DFT results

Zn substituting for Ga (site 3 of 5) in Ga7BAs4Sb4 (Amm2) (1 in 14) was studied in DFT (r2SCAN), where its lattice constant a equals 4.053 Å, its lattice constant b equals 8.171 Å, its lattice constant c equals 23.38 Å, its mean distance from the doped site to its 4 nearest neighbours equals 2.484 Å and its change in volume per atom equals -0.427 %.
Ca replacing Mo in monoclinic MoAs2 (C2/m) (16.7% Ca) was studied in DFT (r2SCAN), where its lattice constant a equals 9.268 Å, its lattice constant b equals 3.374 Å, its lattice constant c equals 7.836 Å, its mean distance from the doped site to its 11 nearest neighbours equals 2.947 Å and its change in volume per atom equals 5.355 %.
rhombohedral HfPd4Al3 (R-3m) was studied in DFT (r2SCAN), where its lattice constant a equals 4.414 Å, its lattice constant c equals 21.75 Å, its density equals 9.299 g/cm³, its mean distance to the nearest neighbour equals 2.632 Å and its shortest distance between two atoms equals 2.574 Å.
Mo replacing Sb (site 1 of 3) in trigonal SbTe (P-3m1) (1 in 18) was studied in r2SCAN+D3(BJ), where its lattice constant a equals 4.278 Å, its lattice constant c equals 24.08 Å, its mean distance from the doped site to its 6 nearest neighbours equals 2.847 Å and its change in volume per atom equals -0.647 %.
monoclinic ThTlTe2Br (P21/m) was studied in DFT (r2SCAN), where its lattice constant a equals 9.592 Å, its lattice constant b equals 4.527 Å, its lattice constant c equals 9.639 Å, its density equals 6.344 g/cm³, its mean distance to the nearest neighbour equals 3.059 Å and its β of the conventional cell equals 105.2 °.
Within rVV10, Mn replacing vanadium in trigonal VTe2 (P-3m1) (1 in 9) is found to have a lattice constant a of 3.758 Å, a lattice constant c of 6.512 Å, a mean distance from the doped site to its 6 nearest neighbours of 2.691 Å and a change in volume per atom of 0.021 %.
Within DFT (r2SCAN), Li replacing vanadium in spinel Mg2VO4 (25% Li) is found to have a lattice constant a of 8.376 Å, a mean distance from the doped site to its 4 nearest neighbours of 1.979 Å and a change in volume per atom of 1.757 %.
Within DFT (r2SCAN), Re substituting for Al in rhombohedral LaAlO3 (R-3c) (1 in 8) is found to have a lattice constant a of 5.447 Å, a lattice constant c of 13.06 Å, a mean distance from the doped site to its 6 nearest neighbours of 2.040 Å and a change in volume per atom of 2.612 %.
In replacing Zn (site 1 of 2) in tetragonal ordered Cd0.25Zn0.75S (P-4m2) (1 in 12) was studied in DFT (r2SCAN), where its lattice constant a equals 3.918 Å, its lattice constant c equals 11.20 Å, its mean distance from the doped site to its 4 nearest neighbours equals 2.581 Å and its change in volume per atom equals 2.835 %.
P replacing N (site 2 of 3) in rhombohedral Ti3VCN3 (R3m) (1 in 12) was studied in DFT (r2SCAN), where its lattice constant a equals 3.017 Å, its lattice constant c equals 29.59 Å, its mean distance from the doped site to its 6 nearest neighbours equals 2.314 Å and its change in volume per atom equals 3.665 %.
tetragonal AgIn3Sb2Te2 (P-4m2) was studied in DFT (r2SCAN), where its lattice constant a equals 4.609 Å and its lattice constant c equals 13.06 Å.
Within DFT (r2SCAN), tetragonal LaRhC2 (P41) is found to have a lattice constant a of 3.981 Å and a lattice constant c of 15.32 Å. In experiments on LaRhC2 (P41), a = 3.97, c = 15.331 Å (tetragonal CeRhC2-type, powder XRD).
Within r2SCAN+D3(BJ), Hf replacing Ta in 2H-TaS2 (1 in 8) is found to have a lattice constant a of 3.346 Å, a lattice constant c of 12.12 Å, a mean distance from the doped site to its 6 nearest neighbours of 2.520 Å and a change in volume per atom of 1.726 %.
Ge replacing P (site 1 of 3) in monoclinic Ga6Al2N5P3 (Pm) (1 in 6) was studied in DFT (r2SCAN), where its lattice constant a equals 5.984 Å, its lattice constant b equals 3.356 Å, its lattice constant c equals 11.30 Å, its mean distance from the doped site to its 4 nearest neighbours equals 2.328 Å and its change in volume per atom equals 0.473 %.
Pd replacing Si in sinoite (Si2N2O) (1 in 24) was studied in hybrid DFT (HSE06), where its lattice constant a equals 8.943 Å, its lattice constant b equals 5.503 Å, its lattice constant c equals 4.867 Å, its mean distance from the doped site to its 4 nearest neighbours equals 1.949 Å and its change in volume per atom equals 0.674 %.
Nb replacing Ga (site 2 of 2) in monoclinic Ga2Se3 (1 in 12) was studied in hybrid DFT (HSE06), where its lattice constant a equals 6.773 Å, its lattice constant b equals 11.93 Å, its lattice constant c equals 6.736 Å, its mean distance from the doped site to its 4 nearest neighbours equals 2.530 Å and its change in volume per atom equals 1.669 %.